Computed values

- rhombohedral CdZrO₃ in #148: r2SCAN+rVV10 hole mass in the heaviest direction 2.45 mₑ, holes' distance to the next band at their edge 0.38 eV, electrons' least distance to the next band, among the states near their edge 1.64 eV, holes' least distance to the next band, among the states near their edge 0.00 eV
- orthorhombic HfZrCu in #46: r2SCAN meta-GGA volume 19 Å³/atom
- stumpflite (PtSb): r2SCAN meta-GGA share of sunlight that a flat surface absorbs 29 %, plasmonic quality −ε1/ε2 at 633 nm 0.79, reflectance at 633 nm 70 %, transmittance of daylight through a film 10 nm thick 25 %
- monoclinic CaIn₇Sn in #8: r2SCAN meta-GGA density 6.61 g/cm³, cohesive energy 2.62 eV/atom, states at Fermi level 0.41 per eV per atom
- vacancy-ordered double perovskite Rb2SnBr6 in Fm-3m: r2SCAN meta-GGA net moment 0.0 μB/atom
- rhombohedral Pb₃CdI₈ in #166: r2SCAN+rVV10 energy of formation -0.7 eV/atom
- cubic LiNbRu₂ in #225: anisotropic Eliashberg theory in PBEsol superconducting temperature by anisotropic Eliashberg theory 7.8 K
- tetragonal Li₈Pb₅ in #139: r2SCAN meta-GGA root-mean-square Fermi velocity 11.02 10⁵ m/s, ratio of the middle to the lowest plasma frequency 5.1
- Ba2YIrO6 in Fm-3m: r2SCAN meta-GGA largest atomic moment 0.85 μB, magnetisation 0.16 T, size of the spin polarisation at Fermi level 100 %, lead of parallel spins over the best other order 45 meV per magnetic atom
- orthorhombic MgSiN₂ in #26: r2SCAN meta-GGA energy of formation -1.3 eV/atom
- rhombohedral CaNiO₃ in #148: r2SCAN meta-GGA volume 11 Å³/atom
- trigonal CaCuZnP₂ in #156: r2SCAN+rVV10 density 4.28 g/cm³, energy above competing phases 73 meV/atom, cohesive energy 3.71 eV/atom, states at Fermi level 0.37 per eV per atom
- β-Ga2O3 in C2/m: r2SCAN+rVV10 density 5.98 g/cm³, energy above competing phases -367 meV/atom, cohesive energy 5.07 eV/atom; vs lab value: density 5.94 g/cm³ (β), cohesive energy 4.9031 eV per atom (β, monoclinic, 0 K)
- CsRuHgAs in P4/nmm: r2SCAN meta-GGA phonon-limited resistivity at 300 K along the best direction in r2SCAN 30.53 μΩ cm, ratio of the highest to the lowest resistivity by direction in r2SCAN 93.08, phonon-limited resistivity at 77 K by Ziman's formula in r2SCAN 10.59 μΩ cm, rise of the phonon-limited resistivity with temperature at 300 K in r2SCAN 0.34 % per K, Drude lifetime of the electrons at 300 K in r2SCAN 10.6 fs, plasma energy in r2SCAN 3.18 eV
- hexagonal Li₂LaIn in #194: r2SCAN meta-GGA density 4.71 g/cm³, energy above competing phases 114 meV/atom, cohesive energy 2.66 eV/atom, states at Fermi level 0.48 per eV per atom
- shandite Rh3Sn2S2 in R-3m: r2SCAN meta-GGA (remark: the magnetic order is undecided) largest atomic moment 0.15 μB, magnetisation 0.05 T, size of the spin polarisation at Fermi level 5 %, lead of parallel spins over the best other order 3 meV per magnetic atom
- tetragonal Bi₂OS₂ in #129: derived from perturbation theory for the dielectric response (r2SCAN) birefringence within the layers 0.000
- monoclinic PbI₂ in #12: r2SCAN+rVV10 volume 40 Å³/atom; vs lab value: PbI2 (R-3m): volume 41.84 Å³/atom (diffraction)
- cubic LuYCd₂ in #225: r2SCAN meta-GGA volume 25 Å³/atom
- triclinic KTlWO₄ in #2: r2SCAN meta-GGA net moment 0.0 μB/atom
- tetragonal KHg₂Tl₂ in #139: linear response in PBEsol, with spin-orbit coupling electron-phonon coupling λ, with spin-orbit coupling 1.43
- hexagonal NaSiAs in #186: r2SCAN meta-GGA density 3.10 g/cm³, cohesive energy 3.15 eV/atom
- MgIn2Se4 in R-3m: HSE06 hybrid DFT computed band gap 1.4 eV
- orthorhombic SrInCl₃ in #36: r2SCAN+rVV10 with independent particles and HSE06's gap, at 589 nm birefringence at 589 nm, if that lies below the direct gap 0.019, refractive index at 589 nm, if that lies below the direct gap 1.94